DFT results

1. Cd3Hg2Te5 (Imm2): hybrid DFT (HSE06) calculated smallest direct gap 0.777 eV, hole mass (harmonic mean over directions) 0.162 m_e
2. Al2NP (Pmn2_1), +3% biaxial strain in the (001) plane: GW (G0W0 from r2SCAN) calculated smallest direct gap 1.417 eV
3. BrCl4IRb2S (I4mm): evGW@r2SCAN calculated smallest direct gap 4.095 eV
4. InSc3SeTe5 (R3m): rev-vdW-DF2 calculated smallest direct gap 1.030 eV
5. InS3Sb (Cmc2_1), on the lattice of InSbSe3: r2SCAN+D3(BJ) calculated smallest direct gap 1.332 eV
6. GaIn4P3Sb2 (Imm2): GW (G0W0 from r2SCAN) calculated smallest direct gap 0.479 eV
7. AsLiSr (P4/nmm), on the lattice of LiSrP: DFT (LDA) calculated smallest direct gap 0.373 eV
8. RuPSe (P21/c): DFT (r2SCAN) calculated smallest direct gap 0.970 eV
9. GaIn3P3Sb (R3m): hybrid DFT (HSE06) calculated smallest direct gap 0.745 eV
10. BaCdSn2Se4 (C2/m): DD-RSH-CAM calculated smallest direct gap 1.678 eV
11. Be4ZnS5 (R3m): hybrid DFT (HSE06) calculated smallest direct gap 4.793 eV
12. NaAcSbH (P-6m2), +2% uniaxial strain along [0001], other dimensions held: r2SCAN+SOC calculated smallest direct gap 1.195 eV
13. CdHOBr (P63mc), +4.5% biaxial strain in the (0001) plane: r2SCAN+D3(BJ) calculated smallest direct gap 2.319 eV
14. Hf3Pt2SSe9 (P3m1): r2SCAN+rVV10 calculated smallest direct gap 1.227 eV
15. K2PtS2 (Cmc21), at 3 GPa: GW (G0W0 from PBE) calculated smallest direct gap 3.126 eV
16. BaKSb (P6_3/mmc): DFT (LDA) calculated smallest direct gap 0.341 eV
17. Ag5BiF8 (C2/m): M06-SX calculated smallest direct gap 3.656 eV
18. SnPb2SiO8 (P2/m): hybrid DFT (HSE06) calculated smallest direct gap 1.635 eV
19. beta-cristobalite O2Si (I-42d), +2% uniaxial strain along [100]: RS-DDH calculated smallest direct gap 10.12 eV; vs measured: unstrained O2Si (P42/mnm): optical gap 8.75 eV (single crystal, 290 K, optical absorption threshold)
20. CdHgMgTe3 (P3m1): PBEsol+D3 calculated smallest direct gap 0.561 eV
21. Br6CdSi (R-3): hybrid DFT (HSE06) calculated smallest direct gap 2.259 eV
22. GaLi2LuS4 (I-4): DFT (r2SCAN) calculated smallest direct gap 3.633 eV
23. Mg2Cd3S3Se2 (R3m), +3% biaxial strain in the (0001) plane: r2SCAN+rVV10 calculated smallest direct gap 1.446 eV
24. BaCa2O6Se (R-3), -1% biaxial strain in the (0001) plane: r2SCAN+D4 calculated smallest direct gap 3.652 eV
25. AlBInP3 (Cm), +1.2% uniaxial strain along [010]: DFT-PBEsol calculated smallest direct gap 0.622 eV
26. Al2Te4Zn (P-42m): hybrid DFT (HSE06) calculated smallest direct gap 2.313 eV
27. LuO6Sc3 (R3): hybrid DFT (HSE06) calculated smallest direct gap 6.292 eV
28. zinc-blende BeSe (F-43m), +2.4% biaxial strain in the (111) plane: hybrid DFT (HSE06) calculated smallest direct gap 4.976 eV, energy relative to the unstrained cell 11.19 meV/atom, mean in-plane stress, positive in tension 4.272 GPa; vs measured: unstrained BeSe (zincblende, F-43m): smallest direct gap 5.5 eV (direct gap at zone centre)
29. Se2TlY (P6_3/mmc), -2% biaxial strain in the (0001) plane: hybrid DFT (HSE06) calculated smallest direct gap 3.092 eV
30. CdZn2Te3 (Cc), +1.5% biaxial strain in the (001) plane: hybrid DFT (HSE06) calculated smallest direct gap 1.767 eV
31. Si3Ge2Sn (P3m1), -2.4% uniaxial strain along [0001]: rSCAN calculated smallest direct gap 0.155 eV
32. InAl2NAs2 (Imm2): hybrid DFT (HSE06) calculated smallest direct gap 0.825 eV